Simulation summary

When BaTiO3 (P4mm) is measured, the volume is 12.81 Å³/atom (298 K, diffraction). With vdW-DF2, we obtain for tetragonal barium titanium oxide in P4mm a mean atomic volume of 14.2 Å^3/atom.

With vdW-DF-cx, we obtain for trippkeite (copper(II) metaarsenite) an isotropic modulus of rigidity of 11.1 GPa, a polycrystalline Young's modulus E of 29.9 GPa, a polycrystalline Poisson's ratio ν of 0.352, a C11 of 32.9 GPa, a C12 of 29.4 GPa and a C13 of 18.0 GPa.

Calculations on yttrium monoaluminate in Pnma with GGA-PBE yield a C33 of 351 GPa, a C44 of 130 GPa and a C66 of 153 GPa.

In the lab, LaB6 (Pm-3m) shows a = 4.16 Å (CaB6 type (D21)). With r²SCAN, we obtain for lanthanum hexaboride in Pm-3m a cell length a of 4.156 Å.

In the lab, KH3Se2O6 (Pbcn) shows an optical gap of 4.88 eV (single crystal, 293 K, optical absorption edge). Calculations on KH3Se2O6 in Pbcn (on the r2SCAN+rVV10 structure) with DD-RSH-CAM with spin-orbit coupling yield a calculated smallest valence-to-conduction band separation at the same k-point of 8.28 eV.

As measured, Cr2SiO4 (Fddd) has a = 5.7, b = 9.585, c = 11.165 Å (diffraction, on the paper's own axes). With revPBE, we obtain for chromous orthosilicate in Fddd a cell length a of 5.762 Å, a lattice constant b of 10.281 Å and a cell length c of 11.122 Å.

Experimentally, Pd3Y (Pm-3m) has a formation enthalpy of -316 kJ/mol (direct synthesis calorimetry). Calculations on L12 Pd3Y with optB86b-vdW yield a formation energy from the elements of -0.89 eV atom⁻¹.

Calculations on potassium tantalum oxide in Pm-3m with r²SCAN+rVV10 (remark: the highest of several) yield a zone-center LO phonon frequency of 810 cm-1.

In the lab, Ag2RbSbS4 (P3221) shows a = 6.63, c = 16.7 Å (diffraction). Calculations on Ag2RbSbS4 in P3221 with GGA-PBE yield a cell length a of 6.735 Å and a cell length c of 16.940 Å.

Experiment gives OsSe2 (Pa-3) a = 5.945 Å (pyrite type). Calculations on pyrite-type osmium diselenide with vdW-DF2 yield a cell length a of 6.229 Å.

Measurements on Y3Ga5O12 (Ia-3d) find a static permittivity of 11.56 (ceramic, microwave frequency). With PBE0, we obtain for YGG in Ia-3d a static relative permittivity of 12.5.

In experiments on Rb2O (Fm-3m), the volume is 25.52 Å³/atom (diffraction). With B3LYP, we obtain for antifluorite Rb2O in Fm-3m a mean atomic volume of 27.1 Å^3/atom.